{"compound": "α-TiNI", "space_group": "Pmmn", "system": "two-dimensional crystal, 1 layer", "method": "r²SCAN", "electron affinity [eV]": 5.4}
{"compound": "wurtzite Si₀.₅Ge₀.₅", "space_group": "P6₃mc", "system": "(10-10) surface plane, 6.8 Å film, hydrogen-capped", "method": "PBE0@PBE", "electron affinity [eV]": 3.0}
{"compound": "W₂MoS₆ (tungsten molybdenum sulfide)", "system": "two-dimensional crystal", "method": "GGA-PBE", "electron affinity [eV]": 4.1}
{"compound": "CdCl₂ (cadmium chloride)", "space_group": "R-3m", "system": "two-dimensional crystal, 1 layer", "method": "r²SCAN", "electron affinity [eV]": 3.7}
{"compound": "α-Li₂O", "system": "(111) surface plane, 10.7 Å film", "method": "HSE06@PBE", "electron affinity [eV]": 0.9}
{"compound": "ordered Zn₀.₅Hg₀.₅Se₀.₅Te₀.₅", "space_group": "R3m", "system": "(11-20) surface plane, 6.4 Å film", "method": "PBEsol+D3", "electron affinity [eV]": 4.1}
{"compound": "Ba1 Cl1 H1", "system": "thin film exposing the (100) face, about 9 Å thick, with Ca for the outermost Ba", "method": "RPBE", "electron affinity [eV]": 1.9}
{"compound": "Zn3SSe2", "space_group": "P63mc", "system": "(10-10) surface, 10.3 Å film", "method": "RPBE", "electron affinity [eV]": 3.9}
{"compound": "Al3 As1 P2", "space_group": "P3m1", "system": "(11-20) surface plane, 3.9 Å film", "method": "HSE06@PBE", "electron affinity [eV]": 3.5}
{"compound": "wurtzite GaP", "system": "(10-10) surface plane, 13.3 Å film", "method": "PBE+D3(BJ)", "electron affinity [eV]": 3.8, "expt.": "GaP (F-43m): electron affinity = 3.7 eV"}
{"compound": "ordered Ba₀.₅Ca₀.₅ZrO₃", "space_group": "Imm2", "system": "(100) surface plane, 8.9 Å film", "method": "GGA-PBE", "electron affinity [eV]": 2.3}
{"compound": "ordered ZnS₀.₅Se₀.₅", "space_group": "R3m", "system": "(11-20) surface plane, 3.9 Å film", "method": "LDA", "electron affinity [eV]": 3.0}
{"compound": "Bi2 S1 Se1 Te1", "space_group": "R3m", "system": "two-dimensional crystal, 1 layer", "method": "LDA", "remark": "doubtful", "electron affinity [eV]": 5.1}
{"compound": "zinc-blende GaAs", "space_group": "F-43m", "system": "(110) surface, 8.1 Å film", "method": "GGA-PBEsol", "electron affinity [eV]": 3.9, "expt.": "electron affinity = 4.07 eV (single crystal, (110) face, photoelectric threshold minus gap)"}
{"compound": "InN (indium nitride)", "system": "(11-20) surface plane, 3.5 Å film", "method": "GGA-PBEsol", "electron affinity [eV]": 4.4, "expt.": "InN (P63mc): electron affinity = 5.7 eV"}
{"compound": "GeSiO4", "space_group": "Cmmm", "system": "(010) surface, 12.4 Å film", "method": "GGA-PBE", "electron affinity [eV]": 5.7}
{"compound": "ordered Sn₀.₇₅Si₀.₂₅S₂", "system": "two-dimensional crystal", "method": "LDA", "electron affinity [eV]": 5.7}
{"compound": "ordered Ga₀.₅Al₀.₅N", "space_group": "P3m1", "system": "(11-20) surface plane, 6.3 Å film", "method": "HSE06@PBE", "electron affinity [eV]": 3.2}
{"compound": "CdHgZnTe₃ (cadmium mercury zinc telluride)", "space_group": "Imm2", "system": "(100) surface plane, 9.0 Å film", "method": "LDA", "electron affinity [eV]": 4.1}
{"compound": "wurtzite HgSe", "space_group": "P6₃mc", "system": "(11-20) surface plane, 4.3 Å film", "method": "GGA-PBEsol", "electron affinity [eV]": 4.0}
{"compound": "rutile GeO₂", "system": "(001) surface plane, 5.8 Å film", "method": "r²SCAN", "electron affinity [eV]": 5.5}
{"compound": "BeSiP2", "space_group": "R3m", "system": "(11-20) surface, 10.8 Å film", "method": "r2SCAN+D3(BJ)", "electron affinity [eV]": 5.1}
{"compound": "ordered Ga₀.₂₅Al₀.₇₅P₀.₂₅Sb₀.₇₅", "space_group": "Cm", "system": "(010) surface plane, 6.3 Å film", "method": "HSE06", "remark": "doubtful: the step to a band edge, which was taken from another method's bands, may not hold here", "electron affinity [eV]": 4.9}
{"compound": "InS", "space_group": "P63/mmc", "system": "sheet, 3 layers", "method": "HSE06@PBE", "electron affinity [eV]": 4.5}
{"compound": "ordered Sb₂S₀.₅SeTe₁.₅", "space_group": "Cm", "system": "two-dimensional crystal, 2 layers", "method": "PBE+D3(BJ)", "remark": "doubtful", "electron affinity [eV]": 4.3}
{"compound": "CaCl2", "space_group": "Fm-3m", "system": "(110) surface, 7.0 Å film", "method": "GGA-PBE", "electron affinity [eV]": 1.7}
{"compound": "PbO (lead oxide)", "system": "two-dimensional crystal", "method": "GGA-PBE", "electron affinity [eV]": 2.0}
{"compound": "monoclinic InSe", "system": "two-dimensional crystal, 3 layers", "method": "rev-vdW-DF2", "electron affinity [eV]": 4.3, "expt.": "InSe (layered, R3m): electron affinity = 4.45 eV (few layers)"}
{"compound": "Bi5 Sb1 Se1 Te8", "system": "two-dimensional crystal", "method": "GGA-PBEsol", "remark": "doubtful", "electron affinity [eV]": 4.5}
{"compound": "AgLiS (silver lithium sulfide)", "space_group": "Cmcm", "system": "(100) surface plane, 9.0 Å film", "method": "GGA-PBE", "electron affinity [eV]": 3.4}
{"compound": "ordered ZnSe₀.₂Te₀.₈", "space_group": "R3m", "system": "(11-20) surface plane, 8.5 Å film", "method": "r2SCAN+D3(BJ)", "electron affinity [eV]": 3.3}
{"compound": "anticotunnite Na₂S", "system": "(001) surface plane, 4.2 Å film", "method": "PBE+D4", "electron affinity [eV]": 1.4}